| Crystal | Space group | Method | Result | experiment |
|---|---|---|---|---|
| U2FeOs | P213 | DFT-r2SCAN | heat of formation 0.0 eV per atom | - |
| BaSrHf2Te6 | P21/m | r2SCAN+rVV10 | net spin moment 0.0 Bohr magnetons per atom | - |
| Eu2AlS3Br | P21 | r2SCAN+rVV10 | V/N 25 Å3/atom | - |
| barium nickel tungstate | Fm-3m | r2SCAN+U | calculated band gap 3.6 eV | band gap = 3.2 eV (powder, UV-visible diffuse reflectance) |